Computed values

Within r2SCAN+rVV10, MoTeO₆ (R3̄, #148) is found to have a static permittivity of 53.2.
SnIrMg (P4/nmm, #129) was studied in r2SCAN meta-GGA, where its volume equals 19.5 Å³ per atom.
Within r2SCAN meta-GGA, PbFCl-type strontium fluorochloride is found to have a static permittivity of 8.1. Experiment gives it a static permittivity of 7 (along c).
Within r2SCAN+rVV10 with independent particles and HSE06's gap, where absorption reaches 1 per μm, TeBr₂Cl₂ (I4̄2m, #121) is found to have a photon energy at which absorption reaches 1 per μm of 3.62 eV.
Within r2SCAN+D4, WS₂ (tungsten disulfide) (R3̄m, #166) (gap: HSE06, wavelength: 589, thickness: 500) is found to have a calculated Kane energy of the transition across the least direct gap of 4.03 eV.
Within DD-r2SCANH with spin-orbit coupling, WSrBa₂O₆ (R3̄, #148) is found to have a calculated band gap of 5.43 eV.
Within r2SCAN meta-GGA, Al₃AsSeS₂ (Pm, #6) (gap: HSE06, wavelength: 589, thickness: 500) is found to have a calculated Kane energy of the transition across the least direct gap of 0.10 eV.
ScAu2 (I4/mmm) was studied in r2SCAN meta-GGA, where its logarithmic mean energy of the phonons that couple in r2SCAN equals 11.7 meV and its product of λ and the phonons' mean square energy equals 50 meV².
Within r2SCAN+rVV10, Zn(NO3)2 (R-3) is found to have a change of the mean refractive index with pressure of 9.91 10⁻³ per GPa, a largest stress-optic coefficient of 19.6 per TPa, a largest acousto-optic figure of merit for longitudinal sound of 6.32 10⁻¹⁵ s³/kg and a largest Brillouin figure n⁷p²/ρv of 205.9 10⁻⁹ m² s/kg.
Within r2SCAN+rVV10, Pb2HfS4 (Cmce) is found to have a calculated least direct gap of 1.23 eV.
ReHf₂Si₂ (P4/mbm, #127) was studied in r2SCAN meta-GGA, where its density equals 12.28 g/cm³, its energy above competing phases equals 54 meV/atom, its cohesive energy equals 6.71 eV/atom and its states at Fermi level equals 0.36 per eV per atom.
Within r2SCAN meta-GGA, RbNa2BP2 (I4/mmm) is found to have an electronic permittivity by r2SCAN of 4.26.
KAuS₂H₂ (C2, #5) was studied in r2SCAN+rVV10, where its bulk modulus equals 15 GPa.
Within HSE06 hybrid DFT, half-Heusler PdTiGe is found to have a calculated band gap of 0.99 eV.
YTe₇ (Pm3̄m, #221) was studied in r2SCAN meta-GGA, where its energy of formation equals -0.29 eV per atom.
Within an independent-particle absorption spectrum (r2SCAN, shifted to HSE06's gap), NbTaO₅ (I4/mmm, #139) is found to have a birefringence at 589 nm of 0.016, a refractive index at 589 nm of 2.16 and a calculated height of the onset of absorption above the band gap of 1.59 eV.
RuTiGe (Ima2, #46) was studied in r2SCAN meta-GGA, where its share of sunlight that a flat surface absorbs equals 44 %, its plasmonic quality −ε1/ε2 at 633 nm equals 0.00, its reflectance at 633 nm equals 57 %, its transmittance of daylight through a film 10 nm thick equals 15 %, its contrast of the reflectance between polarisations at 633 nm equals 5 points and its ratio of the second-greatest to the greatest of the three principal plasma energies equals 0.53.
Within r2SCAN meta-GGA, BiAgSCl₂ (Cmcm, #63) is found to have a frequency of ²⁰⁹Bi's highest NQR line of 75.2 MHz.
TlIBr (I4̄m2, #119) was studied in r2SCAN+rVV10, where its largest atomic moment equals 0.06 μB, its magnetisation equals 0.01 T and its size of the spin polarisation at Fermi level equals 4 %.
Tl2MgHfS4 (C2/c) was studied in HSE06 hybrid DFT, where its calculated band gap equals 1.23 eV.
AlCdCl₄ (P3̄, #147) was studied in HSE06+D3, where its calculated least direct gap equals 4.04 eV, its density equals 2.91 g/cm³ and its energy above competing phases equals 26 meV/atom.
Within r2SCAN meta-GGA, W₄LuNa₅O₁₆ (P2/m, #10) is found to have a volume of 14.5 Å³ per atom. In experiments on W4LuNa5O16 (I41/a), the volume is 14.07 Å³/atom (300 K, diffraction).
Within a model fitted to full electron-phonon transport (PBEsol, on bands fitted to HSE06's, with spin-orbit coupling), BN (boron nitride) (F4̄3m, #216) (carriers: holes) is found to have a best power factor with holes, as a mean over directions, by a model fitted to full matrix elements of 200.0 μW/(cm K²).
Within r2SCAN meta-GGA, RbSeO₂F (Cmc2₁, #36) is found to have a volume of 18.4 Å³ per atom.